monoclinic Ga6CuZn2Ti3 (C2/m)
functional: r2SCAN+D3(BJ)-ATM
atomic volume: 14.5 Å^3/atom

cubic OsNbP (F-43m)
functional: HSE06
formation energy from the elements: -0.60 eV/atom

ScAl2Si (I4/mmm)
functional: HSE06
density of states within about 0.2 eV of the Fermi energy: 0.234 states/eV per atom
average Fermi velocity: 9.252 10⁵ m/s
polycrystalline shear modulus in the Voigt-Reuss-Hill approximation: 75.26 GPa
Hill-averaged Young's modulus: 179.0 GPa
c11: 176.2 GPa
c12: 107.1 GPa

Zn2SnSe4 (P-42m)
functional: r2SCAN+D3(BJ)-ATM
electron effective mass m*: 0.15 m₀

orthorhombic ZnCdMg2Te3Se (Pmm2)
functional: LDA
electron effective mass m*: 0.12 m₀

Ag8Ga (I4/mmm)
functional: GFN1-xTB (tight binding)
min. optical phonon freq. at Γ (imag. as negative): 66.76 1/cm

trigonal MoAl2Ba3O9 (P-3m1), under 2 GPa pressure
functional: HSE06
computed lowest direct bandgap: 3.268 eV

tetragonal SnRh2Cr (I4/mmm)
functional: r²SCAN
a-axis length: 4.106 Å
lattice parameter c: 7.180 Å
ρ: 10.33 g/cm3
mean nearest-neighbor separation: 2.727 Å
experiment: a = 4.09, c = 7.16 Å

monoclinic Ag2Y2TeSSe2 (Cm)
functional: GGA-PBEsol
electron effective mass m*: 0.41 m₀

monoclinic Mg4AsPN6 (Cm)
functional: rMGGAC
hole effective mass (harmonic mean over directions): 1.332 m₀

tetragonal CoAu2Ba2O2Se2 (I4/mmm)
functional: mBEEF
remark: doubtful: it includes the strain energy of another functional's geometry
formation energy from the elements: -1.26 eV/atom

tetragonal In2Ni (I4/mcm)
functional: r²SCAN
a-axis length: 6.342 Å
lattice parameter c: 5.522 Å
ρ: 8.622 g/cm3
mean nearest-neighbor separation: 2.707 Å
average bond length from In to its 15 closest atoms: 3.175 Å

monoclinic MoTi2S5Se (Cm)
functional: HSE06+D3(BJ)
atomic volume: 17.7 Å^3/atom

Al2Te2ClBr (Cm)
functional: PET-OMAD-S+D3(BJ) (machine-learned potential)
formation energy from the elements: -0.81 eV/atom

orthorhombic Ta4Ti2ZrHfGe4 (Amm2)
functional: MACE-MPA-0 (machine-learned potential)
atomic volume: 18.0 Å^3/atom

monoclinic Li2CsCl2I (P2_1/m)
functional: HSE06
atomic volume: 33.1 Å^3/atom

Ba2MgCd3Ge4 (C222)
functional: LAK
remark: doubtful
density of states within about 0.2 eV of the Fermi energy: 0.251 states/eV per atom

PbRu2O6 (P-31m)
functional: SevenNet-l3i5 (machine-learned potential)
atomic volume: 14.0 Å^3/atom

NaLi3Sr2Te4 (Cm)
functional: GGA-PBEsol
hole effective mass (harmonic mean over directions): 0.442 m₀
polycrystalline shear modulus in the Voigt-Reuss-Hill approximation: 16.96 GPa
Hill-averaged Young's modulus: 42.70 GPa
polycrystalline Poisson's ratio ν (Hill average): 0.259
vL (polycrystal): 3.552 km s⁻¹

Heusler Ru2VSi, under 7.5 GPa pressure
functional: r2SCAN-L
remark: not the ground state
atomic volume: 12.7 Å^3/atom

Ru4NiPdAl4 (Amm2)
functional: HSE06
density of states within about 0.4 eV of the Fermi energy: 0.681 states/eV per atom
maximum zone-centre vibrational frequency of the computational cell: 364.8 1/cm

monoclinic Ga2HgS2Se2 (C2)
functional: PBEsol+D3
computed lowest direct bandgap: 1.353 eV

ScZrNi2 (Fm-3m), on the lattice of ScZrRu2
functional: WC
magnetization M: 0.00 μB per atom

tetragonal Al4Ga3InSr2Ba2 (I4mm), shear strain of +4.5% between the [110] and [001] directions
functional: GGA-PBEsol
min. optical phonon freq. at Γ (imag. as negative): 63.23 1/cm

cristobalite-type boron phosphate, under 12 GPa pressure
functional: HSE06+BSE
lowest direct exciton binding energy: 1.551 eV
spectral position of the lowest-energy bright exciton: 9.229 eV
refractive index n at 589 nm with electron-hole interaction: 1.704
experiment: BPO4 (high-cristobalite type, I-4) at ambient pressure: refractive index 1.597 (at 589 nm, mean index)

tetragonal PdLaGe2Si (I4mm)
functional: HSE06
atomic volume: 19.4 Å^3/atom

BaRh3B2 (P6/mmm), +2% biaxial strain in the (0001) plane
functional: r²SCAN
density of states within about 0.2 eV of the Fermi energy: 0.275 states/eV per atom
energy difference ΔE with respect to the unstrained lattice: 13.20 meV atom⁻¹
average in-plane stress (tensile positive): 7.381 GPa

LaScNi2Sn2 (P-3m1), at 2 GPa
functional: r²SCAN
atomic volume: 20.5 Å^3/atom

tetragonal In4AgAu (P4/mmm)
functional: BEEF-vdW
atomic volume: 26.5 Å^3/atom

tetragonal Ba2LiNS (P4/mmm)
functional: r²SCAN
R at 589 nm: 18.28 %
RI at 589 nm: 2.443
optical extinction coefficient at a wavelength of 589 nm: 0.323
RI at 193 nm: 2.181
optical extinction coefficient at a wavelength of 193 nm: 1.406

monoclinic YLaNa2Se4 (P2/m)
functional: r²SCAN
remark: doubtful
electron effective mass m*: 0.56 m₀

TaPt2 (I4/mmm)
functional: rev-vdW-DF2
atomic volume: 16.2 Å^3/atom
experiment: TaPt2 (Cmcm): volume 15.90 Å³/atom (diffraction)